Calculated properties

Calculations on periclase (magnesia) (nonmagnetic calculation) with r2SCAN+U+rVV10 yield a ΔE$_{f}$ of -3.05 eV/atom. Experimentally, MgO (NaCl type, Fm-3m) has a formation enthalpy of -601.7 kJ/mol, or -3.118 eV/atom (298 K).

With HSE06 hybrid DFT, we obtain for tellurium disulfide (TeS$_{2}$) in #5 a calculated minimum vertical gap between the valence and conduction bands of 2.23 eV.

Calculations on Co$_{3}$O$_{14}$TiY$_{4}$ in #166 with r2SCAN+U yield a density of 5.51 g/cc and a signed distance to the hull of all other phases (positive above) of 48 meV atom⁻¹.

Calculations on Nb$_{3}$S$_{4}$ in #12 with r2SCAN+rVV10 yield a max. atomic moment of 0.91 μB, a magnetic polarization J of 0.00 T, an absolute value of the spin polarization at E$_{F}$ of 0.00 % and a min(E$_{non}$-FM) − E$_{FM}$ of -91 meV per magnetic atom.

Calculations on GdMnO$_{6}$RhSr in #4 with r2SCAN+U yield a calculated minimum vertical gap between the valence and conduction bands of 0.49 eV.

Calculations on Ni2Cr2Se5 in C2/c with r2SCAN+rVV10 yield a ΔE$_{f}$ of -0.58 eV/atom.

Calculations on AlFeTi in #63 with GGA-PBEsol yield a ΔE$_{f}$ of -0.37 eV/atom.

Calculations on Au$_{2}$HfPtSr in #51 with r2SCAN meta-GGA yield a volume of 21.9 Å³/atom.

Calculations on Cu$_{2}$GeO$_{5}$ in #6 with r2SCAN meta-GGA (remark: the magnetic order is undecided) yield a max. atomic moment of 0.60 μB, a magnetic polarization J of 0.03 T and an absolute value of the spin polarization at E$_{F}$ of 23 %.

Calculations on Mn4Fe3 in I4/mmm with r2SCAN meta-GGA yield a max. atomic moment of 3.46 μB, a magnetic polarization J of 0.40 T, an absolute value of the spin polarization at E$_{F}$ of 11 % and a min(E$_{non}$-FM) − E$_{FM}$ of -155 meV per magnetic atom.

Calculations on PdTe4 in P4/mmm with r2SCAN+rVV10 yield a density of 7.22 g/cc, a signed distance to the hull of all other phases (positive above) of 255 meV atom⁻¹, a cohesive energy (E$_{coh}$) of 2.85 eV/atom and a total DOS at the Fermi energy of 0.57 per eV per atom.

Calculations on Be$_{3}$P$_{4}$Sb$_{2}$ in #18 with r2SCAN+rVV10 yield a magnetic moment of 0.00 μB per atom.

With r2SCAN+rVV10, we obtain for LaS$_{5}$SiY in #26 a density of 4.32 g/cc, a signed distance to the hull of all other phases (positive above) of 128 meV atom⁻¹ and a cohesive energy (E$_{coh}$) of 5.34 eV/atom.

Calculations on Al$_{2}$Fe$_{2}$Si$_{3}$ in #194 with r2SCAN meta-GGA yield a density of 4.70 g/cc, a signed distance to the hull of all other phases (positive above) of 153 meV atom⁻¹, a cohesive energy (E$_{coh}$) of 4.46 eV/atom and a total DOS at the Fermi energy of 0.39 per eV per atom.

Calculations on GaN$_{4}$Sc$_{3}$ in #166 with r2SCAN meta-GGA yield a volume of 10.9 Å³/atom.

Calculations on AlPt$_{4}$Sc in #123 with the RPA on formation and cohesion (on r2SCAN's orbitals) yield a compound formation energy from RPA total energies of -1.11 eV/atom and a RPA atomization energy per atom of 6.03 eV/atom.

Calculations on Mo$_{2}$O$_{14}$TiW$_{2}$Zr in #2 (nonmagnetic calculation) with r2SCAN+rVV10 yield a volume of 11.6 Å³/atom.

With r2SCAN meta-GGA, we obtain for B$_{6}$CeFeMn in #55 a volume of 9.4 Å³/atom.

With r2SCAN+U, we obtain for BaCo$_{2}$GeO$_{6}$ in #4 a density of 4.25 g/cc and a signed distance to the hull of all other phases (positive above) of 151 meV atom⁻¹.

With r2SCAN+rVV10, we obtain for Fe$_{3}$Ni$_{3}$Sb$_{4}$ in #115 (remark: the magnetic order is undecided) a max. atomic moment of 2.79 μB, a magnetic polarization J of 0.56 T, an absolute value of the spin polarization at E$_{F}$ of 30 % and a min(E$_{non}$-FM) − E$_{FM}$ of 0.0 meV per magnetic atom.

With r2SCAN+rVV10, we obtain for Pb3ZrO5 in P-1 a density of 8.67 g/cc, a signed distance to the hull of all other phases (positive above) of 31 meV atom⁻¹ and a cohesive energy (E$_{coh}$) of 5.37 eV/atom.

With r2SCAN+rVV10, we obtain for Se$_{4}$SnY$_{2}$ in #166 a volume of 28.2 Å³/atom.

Calculations on Al$_{2}$MgSe$_{4}$ in #65 with AFQMC on cohesion (against r2SCAN+rVV10) yield a change in cohesive energy on going from DFT to auxiliary-field QMC of -0.08 eV/atom.

With r2SCAN meta-GGA, we obtain for Be$_{3}$CrN$_{4}$ in #31 a density of 3.42 g/cc, a signed distance to the hull of all other phases (positive above) of 133 meV atom⁻¹ and a cohesive energy (E$_{coh}$) of 5.10 eV/atom.

Calculations on Ba$_{2}$HfNbTe$_{6}$ in #2 with r2SCAN+rVV10 yield a density of 6.42 g/cc, a signed distance to the hull of all other phases (positive above) of 39 meV atom⁻¹ and a cohesive energy (E$_{coh}$) of 4.56 eV/atom.

With r2SCAN meta-GGA, we obtain for Ba5Ru2O10 in P63/mmc a volume of 16.2 Å³/atom. Experimentally, it has a volume of 16.32 Å³/atom (293 K, diffraction).

With r2SCAN+rVV10, we obtain for Cu$_{2}$RuTe$_{3}$ in #29 a volume of 20.2 Å³/atom.

Calculations on Be$_{2}$CdO$_{3}$ in #44 with r2SCAN meta-GGA yield a density of 5.45 g/cc, a signed distance to the hull of all other phases (positive above) of 132 meV atom⁻¹ and a cohesive energy (E$_{coh}$) of 5.14 eV/atom.

With r2SCAN meta-GGA, we obtain for SrSc2IrO6 in P63/m (remark: the magnetic order is undecided) a max. atomic moment of 0.47 μB, a magnetic polarization J of 0.00 T and a min(E$_{non}$-FM) − E$_{FM}$ of -2 meV per magnetic atom.

Calculations on CrGeTi in #62 with r2SCAN meta-GGA yield a max. atomic moment of 2.64 μB, a magnetic polarization J of 0.00 T, an absolute value of the spin polarization at E$_{F}$ of 0.00 % and a min(E$_{non}$-FM) − E$_{FM}$ of -264.5 meV per magnetic atom.

Calculations on orthorhombic perovskite calcium iridate with r2SCAN meta-GGA yield a max. atomic moment of 0.46 μB, a magnetic polarization J of 0.20 T, an absolute value of the spin polarization at E$_{F}$ of 82 % and a min(E$_{non}$-FM) − E$_{FM}$ of 15 meV per magnetic atom. Experiment gives CaIrO3 (Cmcm) a saturation moment per atom of 0.008 μB (polycrystal, 5 K, SQUID magnetometry).

Calculations on CuAuGe in Pnma with r2SCAN meta-GGA yield a volume of 16.5 Å³/atom.